According to HSE06, Al3 In1 P3 Sb1 (No. 25) has a computed smallest direct gap of 1.567 eV and a hole mass (harmonic mean over directions) of 0.283 m_e. At the r2SCAN level, Bi1 In4 Sb3 (No. 215) (+2.4% axial strain in the [001] direction) shows an energy relative to the unstrained cell of 2.323 meV/atom and a uniaxial stress, positive in tension of 0.921 GPa. At the PBEsol level, beta-Si<sub>3</sub>N<sub>4</sub> (No. 176) (shear strain of +3.38% between the [0001] and [1-100] directions) shows a computed smallest direct gap of 4.400 eV. In experiments on unstrained Si3N4 (γ, spinel, Fd-3m), the band gap is 5.05 eV (direct). At the r2SCAN level, Cu2 P2 Y1 (No. 164) shows a formation energy of -0.85 eV per atom. According to r2SCAN, Zr4W (I4/m) has a lowest optical phonon at the zone centre (negative if imaginary) of 77.39 cm⁻¹. At the PBEsol level, Ga1 Si1 Zr4 (No. 97) shows an elastic constant C33 of 215.0 GPa, an elastic constant C44 of 100.3 GPa, a Drude plasma energy (mean over directions) of 4.011 eV, a Drude plasma energy (in the basal plane) of 3.601 eV, a Drude plasma energy (along c) of 4.726 eV and a resistivity times mean free path, ρλ (mean over directions) of 12.79 10⁻¹⁶ Ω m². According to PET-OMAD-S (machine-learned potential), Al4 As3 P1 (No. 160) has a volume of 22.3 Å³ per atom. According to MS-PBEl, N5 Nb2 V1 Zr2 (No. 156) has a density of states within about 0.2 eV of the Fermi level of 0.361 states/eV per atom. According to PBEsol, Al1 Ir1 (No. 123) has a density of states within about 0.4 eV of the Fermi level of 0.357 states/eV per atom. At the MACE-MPA-0 (machine-learned potential) level, Ru6Zn2Si3Ge (I4mm) shows a bulk modulus of 216 GPa. According to r2SCAN, YInO3 (Pnma) has a lowest optical phonon at the zone centre (negative if imaginary) of 46.16 cm⁻¹, a mean electronic relative permittivity of 4.222 and a long-wavelength refractive index (mean over directions) of 2.055. At the HSE06+D3(BJ) level, As1 F3 (No. 33) (at 1.5 GPa) shows a computed band gap of 6.68 eV. At the r2SCAN level, chalcostibite CuSbS<sub>2</sub> (No. 62) (+1.2% equibiaxial strain in (100)) shows a lattice constant a of 6.055 Å, a lattice constant b of 3.837 Å, a lattice constant c of 14.74 Å, a density of 4.839 g/cm³, a mean distance to the nearest neighbour of 2.329 Å and a shortest distance from S to its first shell of neighbours of 2.286 Å. In the lab, CuSbS2 (Pnma) shows a = 6.016, b = 3.797, c = 14.499 Å (diffraction, on the paper's own axes). In the lab, unstrained CuSbS2 (chalcostibite, Pnma) shows a density of 5.01 g/cm³ (calculated from X-ray cell). At the r2SCAN level, LaCu5 (F-43m) shows a lattice constant a of 7.142 Å, a density of 8.326 g/cm³ and a mean distance to the nearest neighbour of 2.637 Å. According to OFR2, Al1 V1 Zn2 (No. 123) (in the unit cell of NbZn<sub>2</sub>Al) has a density of states within about 0.2 eV of the Fermi level of 0.345 states/eV per atom and a mean Fermi velocity of 4.332 10⁵ m/s. At the AM05 level, Al2 Au2 Mg1 Ni1 Zr3 (No. 38) (in the unit cell of MgZr<sub>3</sub>Ir<sub>2</sub>NiAl<sub>2</sub>) shows a computed band gap of 0.00 eV. At the PET-OMAD-S (machine-learned potential) level, N1 Ti1 shows a bulk modulus of 283 GPa. Experimentally, N1 Ti1 (Fm-3m) has a bulk modulus of 292 GPa. According to LDA, Al1 Ga1 Zn2 (No. 12) (at 16 GPa) has a volume of 13.1 Å³ per atom. According to PBEsol, Ni1 Ru3 (No. 25) has a bulk modulus of 317 GPa. According to PBEsol, O3-NaScO2 (R-3m) has a density of 3.569 g/cm³, a mean distance to the nearest neighbour of 2.201 Å, a lattice constant a of 3.151 Å, a lattice constant c of 16.23 Å and a mean distance from the Sc site to its 6 nearest neighbours of 2.127 Å. Experimentally, NaScO2 (R-3m) has a = 3.166, c = 16.27 Å (diffraction). At the PBEsol level, B2 Ru2 Tb1 (I4/mmm) (on the lattice of TbFe2B2) shows a net magnetic moment of 1.22 μB per atom. According to LDA+SOC, β-Sn (+1% axial strain in the [001] direction) has a volume of 26.3 Å³ per atom. Experimentally, unstrained Sn (I41/amd) has a volume of 27.05 Å³/atom (diffraction). At the PBEsol level, corundum-type In<sub>2</sub>O<sub>3</sub> (-0.75% equibiaxial strain in (11-20)) shows a lowest optical phonon at the zone centre (negative if imaginary) of 122.9 cm⁻¹. At the HSE06 level, Na1 Sc1 Te2 (No. 160) shows a computed band gap of 1.61 eV. As measured, Na1 Sc1 Te2 (R-3m) has a band gap of 1.2 eV (powder, optical absorption).